r2SCAN+D3(BJ) run on Ti2ZrS4Se2 [P3m1], -1% biaxial strain parallel to (0001) finished: V/N = 21 Å3/atom
PBEsol run on Mg2SiO4 [Fd-3m], +1% biaxial strain parallel to (110) finished: V/N = 10 Å3/atom; vs lab value: unstrained Mg2SiO4 (Fd-3m): volume 9.36 Å³/atom (diffraction)
PET-MAD-S 1.6 (machine-learned potential) run on AgAuZnGeTe4 [I-4] finished: V/N = 30 Å3/atom
BEEF-vdW run on Tl4Bi [P-3m1] finished: V/N = 33 Å3/atom